{"compound": "Au", "space_group": "Im-3m", "observed": "Au (Fm-3m): volume 16.96 Å³/atom (diffraction)", "method": "GGA-PBE", "volume [Å3/atom]": 18.0}
{"compound": "zinc-blende CdS", "space_group": "F-43m", "observed": "CdS (wurtzite, P63mc): hole mass 0.8 m_e", "method": "LDA", "harmonic average of the effective mass of holes over crystal directions [mₑ]": 0.233, "maximum phonon frequency at Γ (simulation cell) [1/cm]": 302.1}